crystal; space group; case; functional; remark; result; experimental value
In₅AlP₆; C2; P-site Te (site 3 of 3), 1 out of 18; HSE06; -; "theoretical largest E_g near the Fermi energy 1.569 eV; theoretical gap between the highest occupied and lowest unoccupied levels 0.000 eV"; -
MgS (magnesium sulfide); Pmmn; Mg-site Bi (site 2 of 2), 1 out of 24; HSE06; -; "theoretical largest E_g near the Fermi energy 1.339 eV; theoretical gap between the highest occupied and lowest unoccupied levels 1.339 eV; net spin magnetisation per cell 1 μ_B"; -
FeGa₃ (iron trigallide); P4₂/mnm; -; HSE06; -; "theoretical largest E_g near the Fermi energy 0.941 eV; theoretical gap between the highest occupied and lowest unoccupied levels 0.941 eV"; -
YCu₃Se₃; R3̄; Cu-site Mg, 1 out of 12; LDA; doubtful; theoretical largest E_g near the Fermi energy 0.755 eV; undoped YCu3Se3 (trigonal, P-3): band gap 0.88 eV (thermal gap from conductivity)
Li₃IrO₄; P1̄; -; PBEsol; -; "theoretical largest E_g near the Fermi energy 1.654 eV; theoretical gap between the highest occupied and lowest unoccupied levels 0.226 eV"; -
ScGe₂TaO₈; I4̄m2; -; HLE17; -; "theoretical largest E_g near the Fermi energy 3.904 eV; theoretical gap between the highest occupied and lowest unoccupied levels 3.904 eV"; -
MoO3-II; P21/m; Ru substituting for Mo, 1 in 8; rVV10; -; "theoretical largest E_g near the Fermi energy 0.400 eV; theoretical gap between the highest occupied and lowest unoccupied levels 0.400 eV"; undoped MoO3 (orthorhombic alpha-MoO3, Pnma): band gap 3.2 eV
3R-gallium selenide; -; Se-site In (site 2 of 2), 1 out of 14; HSE06+D3(BJ); -; "theoretical largest E_g near the Fermi energy 0.328 eV; theoretical gap between the highest occupied and lowest unoccupied levels 0.000 eV; net spin magnetisation per cell 1 μ_B; maximum local spin moment 0.163 μ_B"; undoped GaSe (R3m): band gap 2.1 eV (Photoluminescence)
La2Zr2O7; Fd-3m; Si substituting for O (next to 4 La), 1 in 28; DD-RSH-CAM; -; "theoretical largest E_g near the Fermi energy 3.265 eV; theoretical gap between the highest occupied and lowest unoccupied levels 3.021 eV"; -
MgInBr₃; Pnma; Br-site Te (1-fold site), with 4.17% tellurium; PBE0; doubtful; theoretical largest E_g near the Fermi energy 1.363 eV; -
wolframite-type gallium niobate; -; -; r2SCAN+D3(BJ); -; "theoretical largest E_g near the Fermi energy 3.616 eV; theoretical gap between the highest occupied and lowest unoccupied levels 3.616 eV"; -
ScAl₃C₃; P6₃/mmc; Sc-site Ti, 1 out of 6; HSE06; -; "theoretical largest E_g near the Fermi energy 0.282 eV; theoretical gap between the highest occupied and lowest unoccupied levels 0.000 eV"; -
Pb3Sn2Se4Te; Cm; -; WC; -; "theoretical largest E_g near the Fermi energy 0.316 eV; theoretical gap between the highest occupied and lowest unoccupied levels 0.316 eV"; -
InAsS4; I-4; P substituting for As, 1 in 5; HSE06; -; "theoretical largest E_g near the Fermi energy 3.112 eV; theoretical gap between the highest occupied and lowest unoccupied levels 3.112 eV"; -
ordered ZnS₀.₅Se₀.₅; Pm; -; DD-RSH-CAM; -; "theoretical largest E_g near the Fermi energy 3.328 eV; theoretical gap between the highest occupied and lowest unoccupied levels 3.328 eV"; -
ZnPS₃; -; nanosheet; HSE06; -; "theoretical largest E_g near the Fermi energy 4.079 eV; theoretical gap between the highest occupied and lowest unoccupied levels 4.079 eV"; -
AgHgPS₄; Pc; neutral P-site vacancy, 28-atom supercell; HSE06; -; "theoretical largest E_g near the Fermi energy 1.835 eV; theoretical gap between the highest occupied and lowest unoccupied levels 0.000 eV"; undoped AgHgPS4 (Pc): band gap 2.63 eV (optical band gap)
GeS₂ (germanium disulfide); I4̄2d; S-site Si, 1 out of 20; HSE06; -; "theoretical largest E_g near the Fermi energy 1.944 eV; theoretical gap between the highest occupied and lowest unoccupied levels 1.944 eV"; undoped GeS2 (amorphous): optical gap 3.2 eV (298 K, approximate)
double perovskite strontium aluminum niobate; -; -; DD-PBE0; -; "theoretical largest E_g near the Fermi energy 4.919 eV; theoretical gap between the highest occupied and lowest unoccupied levels 4.919 eV"; -
Ga₇Te₁₀; R32; -; r2SCAN+rVV10; -; "theoretical largest E_g near the Fermi energy 1.151 eV; theoretical gap between the highest occupied and lowest unoccupied levels 1.151 eV"; -
In₂Si₂O₇ (indium disilicate); C2/m; In-site Y, 1 out of 8; CAM-B3LYP; -; "theoretical largest E_g near the Fermi energy 8.209 eV; theoretical gap between the highest occupied and lowest unoccupied levels 8.209 eV"; -
Cu₂CdIn₂Se₅; P1; neutral Cu-site vacancy (site 2 of 2), 30-atom supercell; HSE06; -; "theoretical largest E_g near the Fermi energy 0.824 eV; theoretical gap between the highest occupied and lowest unoccupied levels 0.000 eV"; -
BaScAsO₅; C2/c; neutral native Ba interstitial, 32-atom supercell; r2SCAN+D3(BJ)-ATM; -; "theoretical largest E_g near the Fermi energy 3.015 eV; theoretical gap between the highest occupied and lowest unoccupied levels 3.015 eV"; -
kesterite Cu2ZnSnSe4; I-4; Nb substituting for Cu (site 1 of 2), 1 in 10; HSE06; doubtful: the moment doesn't fit the electron count, so bands are partly filled on this k-mesh; "theoretical largest E_g near the Fermi energy 0.230 eV; theoretical gap between the highest occupied and lowest unoccupied levels 0.000 eV; net spin magnetisation per cell 0.750 μ_B; maximum local spin moment 0.952 μ_B"; undoped Cu2ZnSnSe4 (tetragonal (kesterite or stannite), I-4): band gap 0.93 eV (300 K, spectroscopic ellipsometry)
NaAuS₂O₈; P2₁/c; neutral O-site vacancy (site 2 of 4), 48-atom supercell; HSEsol; doubtful; theoretical largest E_g near the Fermi energy 3.071 eV; -
inverse spinel cobalt orthotitanate; Imma; -; HSE06; not the ground state; "theoretical largest E_g near the Fermi energy 2.430 eV; theoretical gap between the highest occupied and lowest unoccupied levels 2.430 eV; maximum local spin moment 2.704 μ_B"; Co2TiO4 (alloy, Fd-3m): ordered moment 2.11 μB (for Co, 1.6 K, neutron powder diffraction)
tetragonal silver gallium sulfide; -; Ag-site Ni, 1 out of 8; DD-r2SCANH; -; "theoretical largest E_g near the Fermi energy 2.029 eV; theoretical gap between the highest occupied and lowest unoccupied levels 2.029 eV; net spin magnetisation per cell 1 μ_B; maximum local spin moment 0.958 μ_B"; undoped AgGaS2 (I-42d): band gap 2.73 eV (direct)
Al8As3Sb5; Pm; Bi substituting for Sb (site 2 of 4), 1 in 20; N12-SX; -; "theoretical largest E_g near the Fermi energy 1.401 eV; theoretical gap between the highest occupied and lowest unoccupied levels 1.401 eV"; -
InNH₅OF₄; P1̄; neutral F-site vacancy (site 3 of 4), 24-atom supercell; HSE06; -; "theoretical largest E_g near the Fermi energy 5.287 eV; theoretical gap between the highest occupied and lowest unoccupied levels 0.000 eV"; -
CaP; P-62m; -; M08-HX; -; "theoretical largest E_g near the Fermi energy 2.993 eV; theoretical gap between the highest occupied and lowest unoccupied levels 2.993 eV"; -
cubic mercury telluride; F4̄3m; Hg-site As, 1 out of 16; HSE06; -; "theoretical largest E_g near the Fermi energy 0.588 eV; theoretical gap between the highest occupied and lowest unoccupied levels 0.000 eV"; undoped HgTe (zincblende, F-43m): band gap 0.0 eV (298 K, zero-gap, direct)
Ca₃NSb; P6₃/mmc; Sb-site Se, 1 out of 6; HSE06; -; "theoretical largest E_g near the Fermi energy 1.239 eV; theoretical gap between the highest occupied and lowest unoccupied levels 0.000 eV"; -